compound; space group; observed; functional; result
TeCl2 (tellurium dichloride); #11; -; HSE06; calculated energy band gap 1.46 eV
BaAg2CuSe3; P21/m; -; r2SCAN, from the Fermi surface; mean intraband plasma frequency 3.46 eV
Pt3La4; #220; -; a learned potential, at 300 K with vibrations, on a structure that the potential relaxed and DFT didn't; volume at room temperature from a machine-learned potential including vibrational effects 26.94 Å³/atom
Ca(OH)2 (calcium hydroxide); #164; volume = 10.96 Å³/atom (diffraction); HSE06+D3; average volume per atom 10.4 Å³/atom
HfIn2S5; #164; -; HSE06; calculated minimum vertical gap between the valence and conduction bands 1.52 eV
WTa2K2O9; #143; -; r²SCAN; enthalpy of formation -2.75 eV per atom
Al3Pt2IrTh3; #189; -; PBEsol; calculated energy band gap 0.00 eV
Na4AuPbSb; R3m; -; PBE; average volume per atom 27.2 Å³/atom